PBEsol run on Cr5B3 (I4/mcm), at a pressure of 6 GPa finished: DOS near EF (about ±0.4 eV) = 0.775 states/eV per atom
PET-OMat-S (machine-learned potential) run on CoAl2 (Fm-3m) finished: bulk modulus K = 117 GPa
PBEsol run on Cd5S2Se2Te (P1) finished: ΔEf = -0.45 eV/atom
MACE-MPA-0 (machine-learned potential) run on HfTi2NiSi4 (Pm) finished: bulk modulus K = 153 GPa
PET-OMat-S (machine-learned potential) run on Hf2Ti4NiSb (Pm) finished: cell volume per atom = 17.8 Å3/atom
rVV10 run on WMo2VSe8 (P3m1) finished: cell volume per atom = 21.3 Å3/atom
PBEsol run on Au5Zn4Ge (P4/mmm), at a pressure of 16 GPa finished: DOS near EF (about ±0.2 eV) = 0.217 states/eV per atom
TM run on MgSiB4 (Cmmm) finished: DOS near EF (about ±0.4 eV) = 0.150 states/eV per atom
LDA run on Fe2Sb3 (R-3c) finished: DOS near EF (about ±0.2 eV) = 0.895 states/eV per atom, spin polarization near EF = -7.71 %, largest local spin magnetic moment μ_spin = 0.170 Bohr magnetons
LDA run on C20H20S2 (P-1), at a pressure of 0.5 GPa (remark: doubtful) finished: CBM effective mass = 3.15 m0
PET-OMAD-S (machine-learned potential) run on Au2CuIn (Pmmn) finished: ΔEf = -0.11 eV/atom
r2SCAN+D3(BJ) run on ScSe3 (Cmcm), uniaxial [010] strain of +1.2% finished: cell volume per atom = 21.2 Å3/atom
r2SCAN run on Ag2CuAsS4 (Ama2) finished: mass per unit volume = 4.836 g/cm3, mean nearest-neighbor separation = 2.296 Å, a-axis lattice constant = 8.821 Å, b lattice parameter = 7.866 Å, unit-cell edge length c = 9.549 Å
r2SCAN run on Co7Ni2Cu (P3m1), uniaxial [0001] strain of -1.2% finished: DOS near EF (about ±0.2 eV) = 0.677 states/eV per atom, spin polarization near EF = -61.45 %, largest local spin magnetic moment μ_spin = 1.877 Bohr magnetons, strain energy = 1.778 meV per atom, uniaxial stress (+ tensile, − compressive) = -4.282 GPa
SevenNet-l3i5+D3(BJ) (machine-learned potential) run on Ga2TeSe2 (P1), +2.4% biaxial strain in the (001) plane, other dimensions held finished: strain energy = 7.404 meV per atom, average in-plane stress (tensile positive) = 1.720 GPa
PBEsol run on Fe2CoPd (P-6m2), with the lattice vectors of Fe2CoNi finished: DOS near EF (about ±0.2 eV) = 1.474 states/eV per atom, mean carrier speed at the Fermi energy = 2.357 10⁵ m/s, spin polarization near EF = 19.37 %, largest local spin magnetic moment μ_spin = 2.195 Bohr magnetons
rev-vdW-DF2 run on W2V2STe7 (P3m1) finished: cell volume per atom = 24.2 Å3/atom
r2SCAN run on GeSi13 (Cm), at a pressure of 1 GPa finished: cell volume per atom = 20.1 Å3/atom
rev-vdW-DF2 run on moschelite (mercury(I) iodide), at a pressure of 0.5 GPa finished: cell volume per atom = 34.9 Å3/atom; vs experiment: HgI (I4/mmm) at ambient pressure: volume = 34.92 Å³/atom (150 K, diffraction)
LDA run on AgCu4NiIn2 (Pm) finished: DOS near EF (about ±0.2 eV) = 0.386 states/eV per atom
mTASK run on Cs3RhClF5 (Cm), with the lattice vectors of Rb3RhClF5 finished: calculated bandgap energy = 2.86 eV
PBEsol run on L12 Fe3Ga (Pm-3m), uniaxial [111] strain of -0.75% finished: orbital magnetic moment μL of the most magnetic species = 0.059 Bohr magnetons, strain energy = 0.765 meV per atom, uniaxial stress (+ tensile, − compressive) = -2.479 GPa
PBEsol run on caesium lead iodide (CsPbI3) (Cmcm), +1.6% (001) biaxial strain finished: calculated minimum direct energy gap = 2.260 eV
PBEsol run on BaIn4Sb2 (C2/m) finished: a-axis lattice constant = 11.95 Å, b lattice parameter = 5.085 Å, unit-cell edge length c = 8.895 Å, mass per unit volume = 6.679 g/cm3, mean nearest-neighbor separation = 2.984 Å, conventional-cell β = 129.4 °